Formula  Symmetry  Case  Theory  Remark  Result  experiment
Pb2ZrTiO6  Pmm2  -4.5% uniaxial strain along [010]  DFT (PBEsol)  -  a-axis length 4.005 Å; lattice parameter b 7.583 Å; unit cell dimension c 4.494 Å; density 7.901 g/cm3; average nearest-neighbor distance 2.021 Å; shortest Zr–neighbor distance in the first coordination shell 1.951 Å  -
rhombohedral BaTiO3  R3m  +2% biaxial strain in the (0001) plane, other dimensions held  DFT (PBEsol)  -  calculated band gap E_g 2.69 eV  unstrained BaTiO3 (P4mm): band gap = 3.25 eV
InS  -  sheet, uniaxial strain of -2.4% parallel to the shortest primitive vector  PBE+D3(BJ)+SOC  -  calculated band gap E_g 2.09 eV  -
InAs  P4/mmm, No. 123  -  vdW-DF-C09  doubtful  density of states within about 0.2 eV of the Fermi energy 0.446 states/eV per atom; average Fermi velocity 11.88 10⁵ m/s  -
rutile SnO2  P4_2/mnm, No. 136  uniaxial strain ∥ [001]: +1%  SevenNet-l3i5+D3(BJ) (machine-learned potential)  -  E_strain 1.033 meV per atom; uniaxial stress (+ tensile, − compressive) 2.660 GPa  -
ordered YGaAl0.5In0.5N3  P1, No. 1  -  DFT-LDA  -  average volume per atom 13.3 Å³ per atom  -
ScCrGa2  P4/mmm  -  DFT (PBEsol)  not the ground state  average volume per atom 15.7 Å³ per atom  -
TaMnFe  Amm2  -  r2SCAN meta-GGA  -  density of states within about 0.4 eV of the Fermi energy 0.930 states/eV per atom; spin polarisation near the Fermi level 22.79 %; highest spin moment of any atom 1.984 μB  -
Mn2Co4GeSb  R-3m  -3% biaxial strain in the (0001) plane  DFT (PBE)  -  density of states within about 0.2 eV of the Fermi energy 0.643 states/eV per atom; spin polarisation near the Fermi level -21.92 %; highest spin moment of any atom 2.970 μB  -
PtPdNi2Si4  Pm, No. 6  -  r2SCAN meta-GGA  doubtful: it includes the strain energy of another functional's geometry  formation energy per atom -0.50 eV atom⁻¹  -
ordered Sr0.5Ca0.5O  P-6m2, No. 187  uniaxial strain ∥ [1-100]: +2%  PBE+D3  -  m_h* (harmonic average over directions) 0.797 m₀; E_strain 2.627 meV per atom; uniaxial stress (+ tensile, − compressive) 2.690 GPa  -
MgPt  P2_13, No. 198  (001)-plane biaxial strain: -1.5%  WC  -  density of states within about 0.2 eV of the Fermi energy 0.397 states/eV per atom  -
LiPd2As  Fm-3m, No. 225  -  DFT (PBE)  -  calculated band gap E_g 0.00 eV  -
Zr2TaTiSi4  Pm  -  DFT (PBEsol)  -  density of states within about 0.2 eV of the Fermi energy 0.429 states/eV per atom  -
LiV3Se6  P-3m1, No. 164  -  PBE+D3(BJ)  -  density of states within about 0.2 eV of the Fermi energy 0.572 states/eV per atom; spin polarisation near the Fermi level -2.31 %; highest spin moment of any atom 0.650 μB  -
Sr2MgWO6  I4/m  +2% biaxial strain in the (001) plane, other dimensions held  DFT (PBE)  -  E_strain 8.544 meV per atom; average in-plane stress (tensile positive) 5.097 GPa  -
HfZr2O6  P-3m1, No. 164  -  DFT (PBEsol)  -  average volume per atom 10.7 Å³ per atom  -
Cs2CuCr3F12  R-3m, No. 166  -  PBE+U  -  highest spin moment of any atom 3.020 μB  -
Ca2TiMnO6  P4/mmm  -  SevenNet-l3i5 (machine-learned potential)  not the ground state; without LO-TO splitting  highest-frequency Γ mode without LO–TO splitting 701 cm-1  -
Fe2Co3Ni3  Fmmm  -1.5% uniaxial strain along [010]  PET-OMat-S (machine-learned potential)  -  average volume per atom 11.0 Å³ per atom  -
Au2In  P63/mmc  -  DFT (PBEsol)  -  formation energy per atom -0.11 eV atom⁻¹  -
WMoN2  P-3m1  +2% biaxial strain in the (11-20) plane, other dimensions held  revPBE  -  density of states within about 0.2 eV of the Fermi energy 0.470 states/eV per atom; average Fermi velocity 6.992 10⁵ m/s  -
O3-NaCoO2  -  at 5 gigapascals  LDA (VWN)  -  effective mass of electrons 1.07 m₀  -
ordered SnTe1.5S0.5  Cm, No. 8  (010)-plane biaxial strain: +3%  r2SCAN+D3(BJ)  -  maximum distance from Te to its first-shell neighbors 3.902 Å; strain along the (010) plane normal -2.183 %  -
CaTiO3  R3m, No. 160  -  rigid-ion Morse (force field)  doubtful  average volume per atom 11.4 Å³ per atom  CaTiO3 (Pnma): volume = 11.18 Å³/atom (diffraction)
TiW2  Cmmm, No. 65  (001)-plane biaxial strain: +0.75%  DFT (PBE)  -  average volume per atom 16.2 Å³ per atom  -
ordered Mg0.5Zn0.5S0.25Se0.25Te0.5  P4mm, No. 99  -  rev-vdW-DF2  -  formation energy per atom -0.70 eV atom⁻¹  -
HfAg3  Pm-3m, No. 221  in the unit cell of HfRh3  WC  -  density of states within about 0.2 eV of the Fermi energy 1.121 states/eV per atom; average Fermi velocity 3.134 10⁵ m/s  -
Bi2O2Se  I4/mmm, No. 139  -  MACE-MPA-0 (machine-learned potential)  without LO-TO splitting  highest-frequency Γ mode without LO–TO splitting 417 cm-1  -
PbBi2Te4  I-4m2, No. 119  -  DFT (PBEsol)  -  formation energy per atom -0.11 eV atom⁻¹  PbBi2Te4 (R-3m): formation enthalpy = -168.5 kJ/mol (298 K)
Hf3MoS8  P-3m1, No. 164  -  r2SCAN+rVV10  -  average volume per atom 21.2 Å³ per atom  -
In2AlPSb2  Cm  -  PET-OMAD-S (machine-learned potential)  -  formation energy per atom -0.13 eV atom⁻¹  -